First-principles data

According to PET-OMat-S (machine-learned potential), MgPbP2 (I-42d) (+2.4% [001] uniaxial strain) has an atomic volume of 27.3 A^3/atom.
At the DFT-r2SCAN level, Zr2Pd2InP (I-42d) shows an atomic volume of 19.9 A^3/atom.
At the DFT-HSE06 level, Ti2Mo2C3 (R-3m) shows an atomic volume of 11.3 A^3/atom.
According to rev-vdW-DF2, ScICl (P1) (-0.75% biaxial strain in the (001) plane) has an atomic volume of 28.2 A^3/atom.
At the BEEF-vdW level, FeSi-type CrSi shows an atomic volume of 12.0 A^3/atom. Measurements on it find a volume of 12.33 Å³/atom (diffraction).
At the PET-MAD-S 1.6 (machine-learned potential) level, Ag2CdGeSe2Te2 (P1) shows an atomic volume of 29.6 A^3/atom.
At the DFT (LDA) level, C30H20 (P-1) (at 1 gigapascals) (remark: doubtful: the cell isn't fully relaxed) shows an atomic volume of 8.5 A^3/atom.
According to DFT-HSE06, CsTiSe2 (C2/c) (-1% biaxial strain in the (100) plane) has an atomic volume of 36.1 A^3/atom.